Sr2TiSnO6 (I4/m), +3% uniaxial strain along [001], other dimensions held; SevenNet-l3i5 (machine-learned potential); total energy per atom referenced to zero strain 9.274 meV per atom; uniaxial stress (tension positive) 7.230 GPa
AlB2-type MgB2 (P6/mmm), +4.5% uniaxial strain along [1-100]; DFT-PBE; average lateral strain -0.459 %
trigonal In₂BAsSb₂ (P3m1, no. 156); DFT (LDA); ΔEf 0.21 eV atom⁻¹
trigonal B₂NP (P3m1, no. 156); DFT-PBEsol (remark: without LO-TO splitting); ω_max(Γ) 964 cm-1
rhombohedral cadmium chloride (R-3m, no. 166), +4.5% biaxial strain in the (0001) plane, other dimensions held; PBE+D4; total energy per atom referenced to zero strain 22.42 meV per atom; direction-averaged in-plane stress σip (positive for tension) 2.901 GPa
cubic LiNaSiH₆ (F-43m, no. 216); PBEsol+D3(BJ); hole effective mass mh* harmonically averaged over directions 0.611 m₀; Voigt–Reuss–Hill shear modulus 25.89 GPa; E_Hill 62.91 GPa; elastic stiffness constant C11 76.21 GPa; elastic stiffness constant C12 17.04 GPa
fluorite titanium dioxide; vdW-DF-cx; volume per atom 9.2 Å3/atom; vs lab value: TiO2 (P42/mnm): volume = 10.41 Å³/atom (diffraction)
tetragonal AlCuNiCo (P4mm, no. 99); EAM (force field) (remark: doubtful: it relaxed to a cell whose proportions differ from the given one's by over 8%); elastic stiffness constant C44 77.62 GPa; polycrystalline Poisson's ratio ν (Hill average) 0.344
orthorhombic SnHfS₄ (Imma, no. 74); DFT-PBE; mass density 4.868 g/cm³; mean NN distance 2.570 Å; a-axis lattice constant 7.339 Å; lattice constant b 7.436 Å; unit cell dimension c 10.64 Å; mean Hf-site bond distance (CN = 6) 2.573 Å
Fe3Co2Mn (P-3m1); revPBE; electronic DOS in a window of about ±0.2 eV centered on the Fermi energy 0.862 states/eV per atom; near-EF spin polarization 41.04 %; maximum site-projected spin moment 2.604 μ_B
1T-tin diselenide, +1% uniaxial strain along [11-20]; MACE-MPA-0+D3(BJ) (machine-learned potential) (remark: without LO-TO splitting); ω_max(Γ) 211 cm-1
trigonal Sn₂Ge₃Si₃ (P3m1, no. 156); PET-OMAD-S (machine-learned potential); lowest zone-center optical phonon frequency (negative if imaginary) 28.91 cm-1